formula, symmetry, case, functional, remark, result, experiment
Zn4AgHf, "P4/mmm, no. 123", -, DFT-r2SCAN, -, cell parameter a 3.027 angstrom; unit-cell edge length c 10.26 angstrom; volumetric mass density 9.675 g/cm³; ⟨dNN⟩ 2.678 angstrom, -
Hg2Cs, "Imma, no. 74", -, DFT-PBEsol, -, density of states within about 0.2 eV of the Fermi energy 0.658 states/eV per atom, -
Ta3Rh5, Cmmm, +1.6% biaxial strain in the (001) plane, DFT-r2SCAN, without LO-TO splitting, highest Γ-point phonon frequency 206 cm^-1, -
SrNaSCl, "R3m, no. 160", -, DFT-r2SCAN, doubtful, hole eff. mass (directional harmonic avg.) 1.614 m₀, -
W3Ta2CN4, "P-6m2, no. 187", -, DFT-r2SCAN, -, formation energy -0.49 eV/atom, -
SnCu2SiAs4, "I-42m, no. 121", -, DFT-r2SCAN, -, atomic volume 21.9 Å³ per atom, -
Mg5SrAs4, "P-3m1, no. 164", -, TPSS, doubtful: it includes the strain energy of another functional's geometry, formation energy -0.85 eV/atom, -
KHO, Cmc21, -, DFT-r2SCAN, -, min. optical phonon freq. at Γ (imag. as negative) 66.38 cm^-1; average high-frequency dielectric constant 2.365; polarization-averaged long-wavelength refractive index 1.538, "KHO (P21/m): refractive index = 1.497 (at 589 nm, greatest principal value)"
SrBrCl, F-43m, -, DFT-PBEsol, -, polycrystalline transverse sound velocity 1.683 km s⁻¹; Debye characteristic temperature from elastic data 181.4 K, -
NiSbTe, Pmn21, -, HSEsol, -, atomic volume 21.0 Å³ per atom, -
Lu2C3N6, C2/m, on the lattice of Y2C3N6, B3PW91, -, theoretical Eg^dir 4.262 eV, -
h-boron nitride, -, strained +3% in shear between [11-20] and [1-100], MS-B86bl, -, theoretical Eg^dir 5.015 eV, "BN (hexagonal (layered), P63/mmc): smallest direct gap = 6.42 eV (film, 300 K, photocurrent excitation spectroscopy)"
SnLa4Se2S, "I4/mmm, no. 139", -, DFT-PBEsol, -, elastic stiffness constant C33 183.1 GPa; elastic stiffness constant C44 20.42 GPa; highest zone-center phonon frequency of the computed cell 249.7 cm^-1; ΔE_mix vs. I4/mmm La4SnSe3 and I4/mmm La4SnS3 -0.366 meV/atom; Poisson's ratio from the Hill-averaged bulk and shear moduli 0.278; vL (polycrystal) 4.315 km s⁻¹, -
Mo2WSe2Te4, "P3m1, no. 156", (0001) plane strained biaxially by -1%, r2SCAN+rVV10+SOC, -, theoretical band gap 0.62 eV, -
cubic AlNaCs2F6, "Fm-3m, no. 225", -, DFT-HSE06, without LO-TO splitting, highest Γ-point phonon frequency 524 cm^-1, -
Cd2BaO3, "P-3m1, no. 164", -, DFT-r2SCAN, -, conduction-band effective mass 0.26 m₀, -
Ba2In2O5, I-42m, -, PBEsol+D3, -, atomic volume 17.3 Å³ per atom, Ba2In2O5 (Ima2): volume = 16.97 Å³/atom (diffraction)
WIrTiAl, F-43m, -, vdW-DF-C09, -, theoretical band gap 0.00 eV, -
Sn2GeSi, "R3m, no. 160", -, GFN1-xTB (tight binding), without LO-TO splitting, highest Γ-point phonon frequency 351 cm^-1, -
dititanium nitride, "P-3m1, no. 164", strained +2.4% in shear between [11-20] and [1-100], MACE-MPA-0 (machine-learned potential), -, E_strain 3.014 meV/atom; shear stress component 3.237 GPa, -
GeAsSe, "Pnna, no. 52", (001) plane strained biaxially by -1.5%, r2SCAN+D3(BJ), -, E_strain 3.757 meV/atom; avg. in-plane stress (+ = tension) -1.603 GPa, -
HgPtW, "P4/nmm, no. 129", at the lattice parameters of WPtAg, rev-vdW-DF2, -, density of states within about 0.2 eV of the Fermi energy 0.486 states/eV per atom, -
Al3GaSbAs3, "Pmm2, no. 25", -, DFT-PBEsol, doubtful, average high-frequency dielectric constant 11.27; polarization-averaged long-wavelength refractive index 3.357, -
AgLi4Cl5, "R3m, no. 160", uniaxial strain ε = +2% along [1-100], r2SCAN+D4, -, theoretical Eg^dir 3.216 eV, -
Rh3Ga, "I4/mmm, no. 139", -, DFT-HSE06, -, atomic volume 13.6 Å³ per atom, -
CuCd2GaS4, I-4, on the lattice of CuHg2GaS4, PBEsol+U, -, theoretical Eg^dir 1.017 eV, -
SICl, "P1, no. 1", -, HSE06+D3, -, theoretical band gap 2.61 eV, -
AlPtFeMn, "F-43m, no. 216", -, DFT-HSE06, -, formation energy -0.43 eV/atom, -
Al3TaNi2, "Cmmm, no. 65", -, DFT-r2SCAN, -, density of states within about 0.2 eV of the Fermi energy 0.503 states/eV per atom, -
In3NAs2, "P3m1, no. 156", at the lattice parameters of In3NP2, DFT-r2SCAN, -, "⟨dNN⟩ 2.371 angstrom; ⟨dNN⟩ (As site, 4-fold coordination) 2.524 angstrom", -
B5N3P2, "Imm2, no. 44", -, PET-MAD-S 1.6 (machine-learned potential), -, Voigt–Reuss–Hill shear modulus 224.0 GPa; Hill-averaged Young's modulus 510.5 GPa; Poisson's ratio from the Hill-averaged bulk and shear moduli 0.140; empirical-model Hv 33.82 GPa; vL (polycrystal) 12.77 km s⁻¹; polycrystalline transverse sound velocity 8.264 km s⁻¹, -
alpha-silver gallium oxide, "R-3m, no. 166", (0001) plane strained biaxially by -3%, DFT-PBEsol, -, E_strain 23.46 meV/atom; avg. in-plane stress (+ = tension) -10.51 GPa, -